Simulation summary

Task: estimate the SevenNet-0 (machine-learned potential) result for FeZnTe<sub>2</sub> in No. 160 (remark: not the ground state).
Answer: mean atomic volume 28.8 Å3/atom

Task: estimate the PET-MAD-S 1.6 (machine-learned potential) result for Ruddlesden-Popper Sr2SnO4 in I4/mmm (-1.5% biaxial strain in the (001) plane).
Answer: mean atomic volume 14.6 Å3/atom

Q: What does LAK give for TiAu<sub>2</sub> in No. 139?
A: The mean density of states in a window of roughly ±0.2 eV centred on E<sub>F</sub> is 0.432 states/eV per atom, the average Fermi velocity is 3.309 10⁵ m/s, the spin polarization near E<sub>F</sub> is 43.84 % and the maximum site-projected spin moment is 0.392 μB.

Q: What does r2SCAN give for Sn4GeSeTe4 in R3m (at 1.5 GPa)?
A: The calculated minimum direct band gap is 0.293 eV.

Task: estimate the LAK result for Te<sub>2</sub>MoO<sub>9</sub> in No. 164.
Answer: calculated bandgap energy 0.96 eV

Q: What does r²SCAN+D4 give for SiO2 in I41/amd?
A: The mean atomic volume is 8.5 Å3/atom.
In the lab, SiO2 (P3221) shows a volume of 12.55 Å³/atom (diffraction).

Task: estimate the PBE+D3(BJ) result for NbMo<sub>3</sub>S<sub>4</sub>Se<sub>4</sub> in No. 6 (remark: doubtful).
Answer: mean density of states in a window of roughly ±0.4 eV centred on E<sub>F</sub> 0.257 states/eV per atom

Q: What does PBEsol give for indium arsenide in No. 194 (remark: doubtful: it includes the strain energy of another functional's geometry)?
A: The energy relative to wurtzite is 177.3 meV/atom.